Calculated properties

GeSi6 [R3m, no. 160], +1% equibiaxial strain in (0001)
functional: DFT-LDA
volume: 20.5 Å³/atom

AlInGa6As8 [I-42m, no. 121], [100] axis strained uniaxially by +1%
functional: DFT-LDA
volume: 22.8 Å³/atom

Ti4CrN5 [R-3m, no. 166], 12 GPa
functional: DFT (PBE)
change in volume: -4.014 %

GeC2O6 [C222, no. 21]
functional: r2SCAN meta-GGA
density: 3.390 g/cm³
mean distance to the nearest neighbour: 1.418 Å
lattice constant a: 4.440 Å
lattice constant b: 8.260 Å
lattice constant c: 5.146 Å
mean distance from the C site to its 4 nearest neighbours: 1.389 Å

P2Se5 [Fdd2, no. 43]
functional: BLYP
hole mass (harmonic mean over directions): 0.877 m_e

tetragonal perovskite BaTiO3, 7.5 GPa
functional: MS2
mean electron effective mass: 0.62 m_e
experiment: BaTiO3 (P4mm) at ambient pressure: electron mass 6.5 m_e

half-Heusler TaFeSb [F-43m]
functional: DFT (PBE)
hole mass (harmonic mean over directions): 0.957 m_e
shear modulus (Hill average): 90.07 GPa
Young's modulus (Hill average): 230.8 GPa
elastic constant C11: 326.0 GPa
elastic constant C12: 100.6 GPa

CuMnSb [I-4m2, no. 119]
functional: PET-OMat-S (machine-learned potential)
formation energy: 0.09 eV/atom

Ta3V8W [R3m], +2.4% biaxial strain in the (0001) plane
functional: LAK
calculated band gap: 0.00 eV

Mg4CI4 [I4/mmm, no. 139]
functional: SevenNet-l3i5 (machine-learned potential)
remark: doubtful: it relaxed to a cell whose proportions differ from the given one's by over 8%
elastic constant C11: -411.1 GPa
elastic constant C12: 510.8 GPa
elastic constant C13: 35.61 GPa
elastic constant C33: 70.87 GPa
elastic constant C44: -70.64 GPa

rhombohedral Bi [R-3m], -1% biaxial strain in the (0001) plane
functional: DFT (PBEsol)
remark: without LO-TO splitting
highest zone-center phonon frequency: 99 cm-1
experiment: unstrained Bi (rhombohedral (A7), R-3m): highest zone-centre phonon 98 cm⁻¹ (Raman)

L10 NiCu
functional: DFT (PBE)
formation energy: 0.06 eV/atom

Pb2NCl [R-3m]
functional: DFT (PBEsol)
density of states within about 0.2 eV of the Fermi level: 0.123 states/eV per atom

Cd2MnZnTe4 [Cm, no. 8], [100] axis strained uniaxially by +1%
functional: DFT (PBE)
net magnetic moment: 0.62 μB/atom

Sn3Bi2 [Pn-3m, no. 224]
functional: HSEsol
calculated band gap: 0.00 eV

4H-C
functional: r2SCAN meta-GGA
lattice constant a: 2.512 Å
lattice constant c: 8.287 Å
density: 3.523 g/cm³
mean distance to the nearest neighbour: 1.540 Å
experiment: C (hexagonal diamond, P63/mmc): density 3.51 g/cm³ (theoretical density)

CoTe2, sheet, +1% biaxial strain in its plane
functional: revPBE
density of states within about 0.2 eV of the Fermi level: 0.741 states/eV per atom

CdP2 [I4122, no. 98]
functional: SevenNet-0 (machine-learned potential)
volume: 23.3 Å³/atom
experiment: CdP2 (Pna21): volume 23.07 Å³/atom (diffraction)

GeSi3O8 [C2]
functional: WC
mean electron effective mass: 0.64 m_e

Zn3SSeTe [P3m1, no. 156]
functional: DFT-LDA
formation energy: -0.51 eV/atom

HfGeSiN4 [Cm, no. 8]
functional: DFT (PBEsol)
mean distance from the Hf site to its 6 nearest neighbours: 2.140 Å

hexagonal perovskite CsMgCl3, -3% equibiaxial strain in (0001)
functional: DFT (PBE)
lattice constant a: 7.211 Å
lattice constant c: 6.293 Å
density: 3.088 g/cm³
mean distance to the nearest neighbour: 2.733 Å
shortest distance from Cl to its first shell of neighbours: 2.514 Å
longest distance from Cl to its first shell of neighbours: 2.514 Å
experiment: unstrained CsMgCl3 (hexagonal, CsNiCl3 type, P63/mmc): a = 7.269, c = 6.187 Å (single crystal, X-ray diffraction), density 3.07 g/cm³ (single crystal, directly measured density)

8H-ZnS, -1% equibiaxial strain in (0001)
functional: DFT (PBEsol)
volume: 19.0 Å³/atom
experiment: unstrained ZnS (8-layer polytype, P63mc): volume 19.71 Å³/atom (diffraction)

1T-TiTe2
functional: DFT-LDA
volume: 25.4 Å³/atom
experiment: volume 26.76 Å³/atom (diffraction)

HfWSe2Te2 [P2/m, no. 10]
functional: DFT (PBEsol)
remark: doubtful: it relaxed to a cell whose proportions differ from the given one's by over 8%
formation energy: -0.51 eV/atom

VAlO3 [R-3, no. 148]
functional: r2SCAN meta-GGA
remark: doubtful: it includes the strain energy of another functional's geometry
formation energy: -2.99 eV/atom

LiGaCl4 [C2/m]
functional: PBE+D3(BJ)
calculated smallest direct gap: 3.166 eV

Au4InBi [R3, no. 146], -1.5% equibiaxial strain in (0001)
functional: PET-OMat-S+D3(BJ) (machine-learned potential)
energy relative to the unstrained cell: 3.694 meV/atom
mean in-plane stress, positive in tension: -1.987 GPa

AlOCl [P2/c, no. 13], lattice parameters set to FeOCl values
functional: DFT-LDA
hole mass (harmonic mean over directions): 1.741 m_e

Nb2VN3 [P-6m2, no. 187], 4 GPa
functional: LAK
density of states within about 0.2 eV of the Fermi level: 0.093 states/eV per atom

Ga5P2As3 [R3m, no. 160]
functional: DFT (PBEsol)
mean electron effective mass: 0.07 m_e

HfNiSn half-Heusler, ε = -4.5% along [111], all other strain components zero
functional: GW (G0W0 from PBEsol)
calculated band gap: 0.59 eV
experiment: HfNiSn (half-Heusler, F-43m): band gap 0.22 eV (approximate, undoped)